Calculated properties

## tetragonal FePt8 in I4/mmm
DFT-r2SCAN results
maximum local moment m_max: 3.58 μ_B
saturation magnetic polarisation Js: 0.51 T
absolute spin polarisation at the Fermi level: 4 %
lowest energy among non-FM spin configurations, referenced to FM: 44 meV per magnetic atom

## monoclinic BiO28Si8Ti7 in C2
r2SCAN+U results
remark: the magnetic order is undecided
maximum local moment m_max: 0.74 μ_B

## trigonal Fe3Zr in P3m1
DFT-r2SCAN results
maximum local moment m_max: 3.16 μ_B
saturation magnetic polarisation Js: 1.29 T
absolute spin polarisation at the Fermi level: 5 %
lowest energy among non-FM spin configurations, referenced to FM: 63 meV per magnetic atom

## double perovskite CoIrLa2O6
DFT-r2SCAN results
maximum local moment m_max: 2.61 μ_B
saturation magnetic polarisation Js: 0.37 T
absolute spin polarisation at the Fermi level: 100 %
lowest energy among non-FM spin configurations, referenced to FM: 6 meV per magnetic atom

## Ba9Ca17VO27 in P3m1
r2SCAN0 results
remark: the magnetic order is undecided
maximum local moment m_max: 2.37 μ_B
saturation magnetic polarisation Js: 0.04 T

## trigonal CoNi8 in P-3m1
DFT-r2SCAN results
maximum local moment m_max: 1.98 μ_B
saturation magnetic polarisation Js: 0.94 T
absolute spin polarisation at the Fermi level: 75 %
lowest energy among non-FM spin configurations, referenced to FM: 14 meV per magnetic atom

## orthorhombic CoMn5 in Cmmm
DFT-r2SCAN results
maximum local moment m_max: 3.62 μ_B
saturation magnetic polarisation Js: 0.00 T
absolute spin polarisation at the Fermi level: 0.00 %

## hexagonal GaLa3MnSe7 in P63
r2SCAN+rVV10 results
maximum local moment m_max: 4.32 μ_B
saturation magnetic polarisation Js: 0.00 T
lowest energy among non-FM spin configurations, referenced to FM: -77 meV per magnetic atom

## trigonal Ba7O48Ru16V in P31m
DFT-r2SCAN results
remark: the magnetic order is undecided
maximum local moment m_max: 1.39 μ_B
saturation magnetic polarisation Js: 0.03 T

## hexagonal Cs2F6FeNa
r2SCAN+U results
remark: the magnetic order is undecided
maximum local moment m_max: 4.11 μ_B
saturation magnetic polarisation Js: 0.00 T
lowest energy among non-FM spin configurations, referenced to FM: 0.0 meV per magnetic atom

## triclinic BaO18V13 in P1
r2SCAN+U results
remark: the magnetic order is undecided
maximum local moment m_max: 1.93 μ_B
saturation magnetic polarisation Js: 0.10 T
lowest energy among non-FM spin configurations, referenced to FM: -128 meV per magnetic atom

## triclinic Ag18Bi5Se18W in P1
r2SCAN+rVV10 results
maximum local moment m_max: 1.09 μ_B
saturation magnetic polarisation Js: 0.04 T

## monoclinic DyO4W in P2/c
HSE06+D3 results
remark: 4f moments left out
maximum local moment m_max: 0.36 μ_B
saturation magnetic polarisation Js: 0.00 T
lowest energy among non-FM spin configurations, referenced to FM: -9 meV per magnetic atom

## tetragonal Ga5RuU in P4/mmm
DFT-r2SCAN results
maximum local moment m_max: 2.23 μ_B
saturation magnetic polarisation Js: 0.00 T
absolute spin polarisation at the Fermi level: 0.00 %
lowest energy among non-FM spin configurations, referenced to FM: -156 meV per magnetic atom

## orthorhombic In11Mo12O48Rh in Cmmm
r2SCAN+U results
remark: the magnetic order is undecided
maximum local moment m_max: 0.57 μ_B
saturation magnetic polarisation Js: 0.00 T
lowest energy among non-FM spin configurations, referenced to FM: 0.0 meV per magnetic atom

## O3-type potassium chromite
r2SCAN+U results
maximum local moment m_max: 2.49 μ_B
saturation magnetic polarisation Js: 0.00 T
lowest energy among non-FM spin configurations, referenced to FM: -2.3 meV per magnetic atom

## monoclinic Al2Pd13 in C2/m
DFT-r2SCAN results
remark: the magnetic order is undecided
maximum local moment m_max: 0.08 μ_B
saturation magnetic polarisation Js: 0.03 T
absolute spin polarisation at the Fermi level: 14 %
lowest energy among non-FM spin configurations, referenced to FM: 0.0 meV per magnetic atom

## monoclinic Al31Bi16Sb16Zr in C2
r2SCAN+rVV10 results
remark: the magnetic order is undecided
maximum local moment m_max: 0.55 μ_B
saturation magnetic polarisation Js: 0.01 T
lowest energy among non-FM spin configurations, referenced to FM: 0.0 meV per magnetic atom

## Fe8Al3 in R-3m
r2SCAN+rVV10 results
maximum local moment m_max: 2.64 μ_B
saturation magnetic polarisation Js: 1.70 T
absolute spin polarisation at the Fermi level: 51 %
lowest energy among non-FM spin configurations, referenced to FM: 39 meV per magnetic atom

## monoclinic pentavanadium octasulfide in C2/m
r2SCAN+rVV10 results
maximum local moment m_max: 1.74 μ_B
saturation magnetic polarisation Js: 0.00 T
lowest energy among non-FM spin configurations, referenced to FM: -6 meV per magnetic atom
experiment: ordered moment = 1.5 μB (for V, neutron diffraction)

## CaLa2Sb2 in I4/mmm
r2SCAN+rVV10 results
maximum local moment m_max: 0.07 μ_B
saturation magnetic polarisation Js: 0.00 T
absolute spin polarisation at the Fermi level: 0.00 %
lowest energy among non-FM spin configurations, referenced to FM: -11 meV per magnetic atom

## tau-boride Al2B6Co21
DFT-r2SCAN results
maximum local moment m_max: 2.12 μ_B
saturation magnetic polarisation Js: 1.08 T
absolute spin polarisation at the Fermi level: 56 %
lowest energy among non-FM spin configurations, referenced to FM: 26 meV per magnetic atom

## triclinic Fe3GeH4Li12O32P8 in P-1
r2SCAN+U results
remark: the magnetic order is undecided
maximum local moment m_max: 3.51 μ_B
saturation magnetic polarisation Js: 0.08 T
lowest energy among non-FM spin configurations, referenced to FM: -1 meV per magnetic atom

## triclinic Ag4CrIr3O32S8 in P-1
r2SCANh results
remark: the magnetic order is undecided
maximum local moment m_max: 2.44 μ_B
saturation magnetic polarisation Js: 0.06 T

## tetragonal AsCe4S3 in I4/mmm
DFT-PBEsol results
remark: the magnetic order is undecided
maximum local moment m_max: 0.37 μ_B
saturation magnetic polarisation Js: 0.00 T
absolute spin polarisation at the Fermi level: 0.00 %
lowest energy among non-FM spin configurations, referenced to FM: 0.0 meV per magnetic atom

## orthorhombic AlMgMnS4 in Imma
DFT-r2SCAN results
maximum local moment m_max: 3.79 μ_B
saturation magnetic polarisation Js: 0.35 T
absolute spin polarisation at the Fermi level: 100 %
lowest energy among non-FM spin configurations, referenced to FM: 30 meV per magnetic atom

## tetragonal GdRh2Zn in P4/mmm
DFT-r2SCAN results
remark: the magnetic order is undecided
maximum local moment m_max: 6.99 μ_B
saturation magnetic polarisation Js: 0.00 T
absolute spin polarisation at the Fermi level: 0.00 %
lowest energy among non-FM spin configurations, referenced to FM: -2 meV per magnetic atom

## tetragonal Mg6MnO8Zn in P4/mmm
DFT-HSE06 results
maximum local moment m_max: 4.15 μ_B
saturation magnetic polarisation Js: 0.00 T
lowest energy among non-FM spin configurations, referenced to FM: -57 meV per magnetic atom

## monoclinic Ca3O32V12Zn in C2/m
DFT-HSE06 results
remark: the magnetic order is undecided
maximum local moment m_max: 0.77 μ_B
saturation magnetic polarisation Js: 0.07 T
lowest energy among non-FM spin configurations, referenced to FM: 0.0 meV per magnetic atom

## triclinic Co3Fe8O16Zn in P1
DFT-r2SCAN results
maximum local moment m_max: 3.83 μ_B
saturation magnetic polarisation Js: 0.76 T
lowest energy among non-FM spin configurations, referenced to FM: -244 meV per magnetic atom

## CuRuO4 in Pnc2
r2SCAN+rVV10 results
maximum local moment m_max: 1.04 μ_B
saturation magnetic polarisation Js: 0.00 T
absolute spin polarisation at the Fermi level: 0.00 %

## tetragonal Fe2GaNi5 in P4/mmm
DFT-r2SCAN results
maximum local moment m_max: 3.04 μ_B
saturation magnetic polarisation Js: 1.08 T
absolute spin polarisation at the Fermi level: 51 %
lowest energy among non-FM spin configurations, referenced to FM: 17 meV per magnetic atom